Computed values

## CuNi3V4O14 (space group P1)
MACE-MPA-0 (machine-learned potential) results
volume: 14 Å³/atom

## Ca2LaFe3O9 (space group P-3m1)
BEEF-vdW results
volume: 11 Å³/atom

## Ga2Ti2O7 (space group P2_1/c)
HSE06 results
volume: 13 Å³/atom

## CoPt7Ge4 (space group Pm)
PBEsol results
remark: doubtful: it relaxed to a cell whose proportions differ from the given one's by over 8%
volume: 15 Å³/atom

## Er2Ru3AuSn2 (space group P-4m2)
r2SCAN results
volume: 18 Å³/atom

## PtCd3Ag (space group Cm)
HSE06 results
volume: 19 Å³/atom

## Ca2PdNiAs4 (space group Pm)
PBEsol results
volume: 19 Å³/atom

## theta-Al2O3 (space group C2/m)
MACE-MPA-0 (machine-learned potential) results
volume: 10 Å³/atom
lab value: volume 9.37 Å³/atom (diffraction)

## Mn2CoS2O4 (space group Cm)
r2SCAN+rVV10 results
volume: 13 Å³/atom

## ordered Cd0.2Hg0.8S (space group Cm)
Stillinger-Weber (force field) results
volume: 25 Å³/atom

## Hg2SSe (space group I-42d)
TM results
volume: 28 Å³/atom

## Fe2PdPt5 (space group I4/mmm)
r2SCAN results
remark: not the ground state
volume: 15 Å³/atom

## Ti6C3O2 (space group C2/m)
BLYP results
volume: 11 Å³/atom

## ordered PbSe0.125S0.625Te0.25 (space group Fmm2)
PET-OMat-S (machine-learned potential) results
volume: 30 Å³/atom

## NbW6Al (space group C2/m)
r2SCAN+SOC results
volume: 16 Å³/atom

## ordered Zr2Ta0.5Nb0.5Si2 (space group P4/m)
LAK results
volume: 18 Å³/atom